DFT results

Task: estimate the rVV10 result for BiGaO₂S [P4mm] (remark: without LO-TO splitting).
Answer: highest zone-center phonon 481 cm⁻¹

As measured, TeO2 (P41212) has a highest zone-centre phonon of 786 cm⁻¹ (at 85 K, by Raman scattering, on a single crystal).
Task: estimate the r2SCAN+D3(BJ) result for TeO2 [P42/mbc] (remark: without LO-TO splitting).
Answer: highest zone-center phonon 809 cm⁻¹

Q: What does PET-OMat-S (machine-learned potential) give for VCr₃B₂ [Fmm2] (under uniaxial strain of +0.8% in the [001] direction) (remark: without LO-TO splitting)?
A: The highest zone-center phonon is 639 cm⁻¹.

Task: estimate the MACE-MPA-0 (machine-learned potential) result for Co₇Ag [Fm-3m] (with the lattice vectors of Co₇Cu) (remark: without LO-TO splitting).
Answer: highest zone-center phonon 328 cm⁻¹